| compound | space group | system | functional | remark | maximum zone-center phonon frequency (no LO-TO splitting) [cm⁻¹] | lab value |
|---|---|---|---|---|---|---|
| orthorhombic Rh5NiAl6 | Cmmm | - | PBEsol | without LO-TO splitting | 402 | - |
| hexagonal NbMoC2 | P-6m2 | - | MACE-MPA-0 (machine-learned potential) | without LO-TO splitting | 555 | - |
| tetragonal Pd3Al | I4/mmm | - | PBEsol | without LO-TO splitting | 244 | - |
| Ta5Ge2C3 | R-3m | - | PET-OMAD-S (machine-learned potential) | without LO-TO splitting | 648 | - |
| tetragonal Pt3Ag5 | P4/mmm | - | PET-MAD-S 1.6 (machine-learned potential) | without LO-TO splitting | 170 | - |
| hexagonal ordered Si0.5Ge0.5 | P-6m2 | +0.75% (10-10) biaxial strain | Tersoff (force field) | without LO-TO splitting | 493 | Si0.5Ge0.5 (diamond-type random alloy, Fd-3m): highest zone-centre phonon 490 cm⁻¹ (film, 300 K, Raman scattering) |
| trigonal AgAuNiBi | P3m1 | - | PBEsol | without LO-TO splitting | 212 | - |
| monoclinic YBiC3N6 | Cm | - | PET-OMAD-S (machine-learned potential) | without LO-TO splitting | 2039 | - |
| orthorhombic C4H10N2O4 | P212121 | external pressure of 2 GPa | HSE06+D3(BJ) | without LO-TO splitting | 3627 | - |
| tetragonal ZrNb2Mn3 | I4/mmm | - | MACE-MPA-0 (machine-learned potential) | without LO-TO splitting | 244 | - |
| Sm2YMn4Sn4 | Immm | - | PET-OMat-S (machine-learned potential) | without LO-TO splitting | 212 | - |
| hexagonal Ta6FeBi2 | P-62m | - | HSE06 | without LO-TO splitting | 242 | - |